Computed values

Q: What does DFT-PBEsol give for Hf2TiZr6Ag3 (Cmmm) (+3% biaxial strain in the (001) plane)?
A: The average DOS within approximately ±0.4 eV of the Fermi level is 0.884 states/eV per atom, the strain energy is 10.58 meV per atom and the half-trace of the in-plane stress tensor (compression negative) is 2.497 GPa.

Q: What does PBEsol+DMFT give for niobium monoxide (NbO) (Pm3̄m) (+1% uniaxial strain along [111])?
A: The long-time d-shell moment in the paramagnet (maximum over sites) is 0.080 μ_B, the largest instantaneous d-shell magnetic moment is 1.583 μ_B and the quasiparticle mass renormalization is 1.132.

Task: estimate the DFT-PBEsol result for SrMgSb (I4/mmm).
Answer: compression modulus 41 GPa

Q: What does optB88-vdW give for GaAlAsSb (R3m) (-2% biaxial strain in the (0001) plane)?
A: The calculated Eg is 0.00 eV.

Q: What does DFT-PBEsol give for ZrRh₃ (R3̄m)?
A: The atomic volume is 14.9 Å3/atom.
Experimentally, ZrRh3 (Pm-3m) has a volume of 15.14 Å³/atom (diffraction).

Task: estimate the PET-OMAD-S (machine-learned potential) result for BeAg₂GeTe₃Se (P1) (-1.5% biaxial strain in the (001) plane).
Answer: atomic volume 26.2 Å3/atom

Q: What does DFT (LDA) give for Ir₄As₄Te₃Se (R3)?
A: The effective mass of electrons is 0.35 m_0.

Q: What does r2SCAN+rVV10 give for Ge₂Se₃ (R3̄) (remark: without LO-TO splitting)?
A: The maximum zone-center phonon frequency (no LO-TO splitting) is 211 cm-1.

Q: What does DFT-HSE06 give for Nb₃V₂Zn (Cmmm) (remark: doubtful: it relaxed to a cell whose proportions differ from the given one's by over 8%)?
A: The calculated Eg is 0.00 eV.

Q: What does DFT-PBEsol give for Mn₂Co (P3̄m1) (remark: doubtful)?
A: The compression modulus is 191 GPa.

Task: estimate the vdW-DF3-opt1 result for BaMgGa (P4/nmm) (on the lattice of BaMgSi).
Answer: average DOS within approximately ±0.2 eV of the Fermi level 0.757 states/eV per atom

Q: What does MACE-MPA-0 (machine-learned potential) give for La₃YBi₄ (Cmmm)?
A: The softest optical mode frequency at q = 0 (negative if unstable) is 48.26 cm-1.

Task: estimate the DFT-PBEsol result for Cd5HgSe6 (P31m) (remark: without LO-TO splitting).
Answer: maximum zone-center phonon frequency (no LO-TO splitting) 192 cm-1

Task: estimate the PET-OMat-S (machine-learned potential) result for iron diantimonide (FeSb₂) (I4/mcm) (on the lattice of FeBi2).
Answer: softest optical mode frequency at q = 0 (negative if unstable) -62.48 cm-1

Q: What does BEEF-vdW give for CdZn3Se3Te (P3m1)?
A: The softest optical mode frequency at q = 0 (negative if unstable) is 30.12 cm-1.

Q: What does DFT-PBEsol give for TaZr₂TiN₂ (Amm2)?
A: The E_form is -1.29 eV/atom.